DFT results

With r2SCAN, we obtain for the (104) face of Mn1 Ru3 Ti4 (P4/mmm) a γ_surf of 2.53 J/m2.

Calculations on Bi1 Gd1 Te3 (R3m) with r²SCAN+rVV10 yield a net spin moment of 0.00 Bohr magnetons per atom.

Calculations on Cr1 Mg1 O4 (Cmcm) with r²SCAN+rVV10 yield a mean atomic volume of 11.8 Å^3/atom. As measured, Cr1 Mg1 O4 (Cmcm) has a volume of 11.78 Å³/atom (diffraction).

With r2SCAN, we obtain for As4 Mo1 Ta3 W1 (Cm) a shear modulus G of 86 GPa and an elastic modulus (E) of 217 GPa.

With r2SCAN, we obtain for the (110) face of Ga3 Ir1 Mg2 (Cmcm) a work function Φ of 4.00 eV.

With r2SCAN, we obtain for Eu3 Ge5 (P-62m) a formation enthalpy of -0.67 eV per atom.

Calculations on ZrGa2-type TiAl2 with r²SCAN+rVV10 yield a net spin moment of 0.00 Bohr magnetons per atom.

Calculations on Ge1 Pd5 Sb1 (P6_3cm) with r²SCAN+rVV10 yield a D_calc of 10.89 g/cm^3, an energy above the convex hull of competing phases of 34 meV/atom, a crystal binding energy relative to isolated atoms of 4.60 eV per atom and a N(E_F) of 0.48 per eV per atom.

Calculations on the (110) surface of Th2Ag (I4/mcm) with r²SCAN+rVV10 yield a γ_surf of 1.53 J/m2.

With r2SCAN, we obtain for Sb1 Sn1 Ti4 (P-6m2) a net spin moment of 0.18 Bohr magnetons per atom.

Calculations on the (001) face of Cr1 Pd6 Te2 (I-4m2) with r2SCAN (remark: on (001), next to Pd) yield a kinetic barrier to dissociative adsorption of H2S gas with the r2SCAN meta-GGA of 0.44 eV, an activation barrier E_a for H2S(ads) dissociation calculated with the r2SCAN functional of 0.88 eV, a r²SCAN transition state energy for dissociative chemisorption of H2S of 0.445 eV and a r2SCAN dissociative adsorption energy of H2S (adjacent fragments) of 0.37 eV.

Calculations on La1 Ni1 O4 Sr1 (I4mm) with r2SCAN yield a compression modulus of 151 GPa.

With RPA, on RPBE's structures, we obtain for the (0001) face of Sb1 Sc3 Te2 (R-3m) (sites: 1) an adsorption energy of OH in the random phase approximation of -2.71 eV.

Calculations on NiSO4 (Cmcm) with r²SCAN+U+rVV10 yield a shear modulus G of 62 GPa and an elastic modulus (E) of 153 GPa.

Calculations on the (110) surface of Ba24MnSn7O40 (I-4) with r2SCAN yield a γ_surf of 0.66 J/m2.

With r²SCAN+rVV10, we obtain for Ag2 S3 Si1 Te1 Zn1 (Cm) a D_calc of 4.95 g/cm^3, an energy above the convex hull of competing phases of 107 meV/atom and a crystal binding energy relative to isolated atoms of 3.52 eV per atom.

Calculations on Ba5 Ga4 Se10 (Fmm2) with r²SCAN+rVV10 yield a net spin moment of 0.00 Bohr magnetons per atom.

Calculations on Ag2 Be1 S4 Si1 (I-4) with r2SCAN yield a ΔE for the lowest-energy site swap of two unlike atoms of 1.30 eV.

Calculations on the (111) face of Ag2 Al1 Zn2 (C2/c) with r2SCAN yield a γ_surf of 0.90 J/m2.

With PBEsol, we obtain for Al3 Fe8 (R-3m) a mean atomic volume of 11.3 Å^3/atom.

With HSE06, we obtain for Ge1 Na1 O5 Ta1 (C2/c) a theoretical smallest valence-to-conduction band separation at the same k-point of 5.16 eV and a theoretical band gap including spin-orbit coupling of 5.14 eV.

With r²SCAN+rVV10, we obtain for the (011) face of As2 Ga1 Ni8 (Immm) (no spin) a γ_surf of 1.98 J/m2.

Calculations on Ir2 Nd5 O12 (C2/m) with r2SCAN yield a D_calc of 7.72 g/cm^3 and an energy above the convex hull of competing phases of -20 meV/atom.

With r2SCAN, we obtain for the (110) surface of Ag2CuPS4 (Pmn21) an ionization potential (IP) of 5.39 eV.